Simulation summary

Task: estimate the BEEF-vdW result for hexagonal ScTi3N4 in P63/mmc.
Answer: N(E) within ~0.4 eV of E_F 0.375 states/eV per atom

Task: estimate the r2SCAN result for monoclinic WOs3P6Sb2 in Cm.
Answer: N(E) within ~0.4 eV of E_F 0.304 states/eV per atom

Q: What does rVV10 give for rhombohedral NbP6O12 in R-3?
A: The N(E) within ~0.4 eV of E_F is 0.281 states/eV per atom.

Q: What does HSE06 give for monoclinic Hf5CrN6 in C2/m (remark: not the ground state)?
A: The N(E) within ~0.4 eV of E_F is 0.222 states/eV per atom, the spin polarization ratio near the Fermi energy is -5.54 % and the highest spin magnetic moment among all atomic sites is 2.498 μ_B.

Q: What does r2SCAN give for tetragonal PtNi2Al3 in P4/mmm (on the lattice of MnNi2Al3)?
A: The N(E) within ~0.4 eV of E_F is 0.394 states/eV per atom.

Q: What does r2SCAN+SOC give for orthorhombic IrIn2 in Fddd (-2.25% uniaxial strain along [100])?
A: The N(E) within ~0.4 eV of E_F is 0.514 states/eV per atom.

Q: What does TM give for trigonal Li2MgNi3H9 in P-3m1 (-3% biaxial strain in the (0001) plane)?
A: The N(E) within ~0.4 eV of E_F is 0.136 states/eV per atom.

Q: What does LDA give for Zr4Cu3Ni5Sn4 in P-43m?
A: The N(E) within ~0.4 eV of E_F is 0.361 states/eV per atom.

Q: What does PBEsol give for delta-molybdenum mononitride in P63mc?
A: The N(E) within ~0.4 eV of E_F is 0.407 states/eV per atom.

Q: What does PBEsol give for tetragonal HfTaO4 in P4/nmm (at 5 GPa) (remark: doubtful: the average over energy may be far from the value at the Fermi level itself, and can even change the other way)?
A: The N(E) within ~0.4 eV of E_F is 0.643 states/eV per atom.

Q: What does HSE06 give for monoclinic VAu4 in C2/m (+1.2% shear strain between [010] and [100])?
A: The N(E) within ~0.4 eV of E_F is 0.229 states/eV per atom, the energy difference ΔE with respect to the unstrained lattice is 0.501 meV atom⁻¹ and the shearing stress is 0.766 GPa.

Q: What does r2SCAN give for cubic zirconium (Zr) in Fm-3m?
A: The N(E) within ~0.4 eV of E_F is 1.409 states/eV per atom and the maximum zone-centre phonon frequency ω_max of the modelled cell is 179.5 cm-1.

Task: estimate the HSE06 result for Ca3Au2Zn2Sb4 in P-3m1 (+2.4% biaxial strain in the (0001) plane).
Answer: N(E) within ~0.4 eV of E_F 0.068 states/eV per atom

Task: estimate the PBEsol result for tetragonal Mg2Mo4NiRh5 in I4/mmm (-1% biaxial strain in the (001) plane).
Answer: N(E) within ~0.4 eV of E_F 0.661 states/eV per atom and mean in-plane stress (negative in compression) -3.844 GPa

Task: estimate the PBEsol result for monoclinic U2CoS5 in C2/c.
Answer: N(E) within ~0.4 eV of E_F 1.444 states/eV per atom, spin polarization ratio near the Fermi energy 61.48 % and highest spin magnetic moment among all atomic sites 1.490 μ_B

Q: What does r2SCAN give for trigonal Sr3ZrFeRuO9 in P3m1?
A: The N(E) within ~0.4 eV of E_F is 0.195 states/eV per atom, the spin polarization ratio near the Fermi energy is -93.84 % and the highest spin magnetic moment among all atomic sites is 1.635 μ_B.

Q: What does r2SCAN+D3(BJ) give for Mg4BC in P-3m1 (P-3m1 order with 0% unlike pairs)?
A: The N(E) within ~0.4 eV of E_F is 0.230 states/eV per atom.

Q: What does LDA give for L12 CoPt3 (spins up-up-down-down)?
A: The N(E) within ~0.4 eV of E_F is 1.540 states/eV per atom, the highest spin magnetic moment among all atomic sites is 1.796 μ_B and the energy relative to the state initialized with parallel spins is 63.32 meV per Co atom.
In the lab, CoPt3 (Pm-3m) shows an ordered moment of 1.64 μB (for Co, polarized neutron diffraction).

Q: What does PBEsol give for orthorhombic Y2BiTe in Imma?
A: The N(E) within ~0.4 eV of E_F is 0.407 states/eV per atom and the E − E(R-3m ordering) is -2.492 meV atom⁻¹.

Task: estimate the HSE06 result for trigonal Hf4TiSe8Te2 in P3m1.
Answer: N(E) within ~0.4 eV of E_F 0.174 states/eV per atom

Q: What does OFR2 give for hexagonal TiNb2AlC2 in P63/mmc (+3.38% shear strain between [1-100] and [0001])?
A: The N(E) within ~0.4 eV of E_F is 0.307 states/eV per atom.

Q: What does LDA give for hexagonal Hf5Ga3 in P63/mcm?
A: The N(E) within ~0.4 eV of E_F is 0.766 states/eV per atom.

Task: estimate the optPBE-vdW result for triclinic W2Rh2CoAl5 in P-1 (C2/m order).
Answer: N(E) within ~0.4 eV of E_F 0.459 states/eV per atom

Q: What does PBEsol give for orthorhombic Mg2Pt4AlGa3 in Pmm2?
A: The N(E) within ~0.4 eV of E_F is 0.338 states/eV per atom and the E − E(Fmm2 ordering) is 0.176 meV atom⁻¹.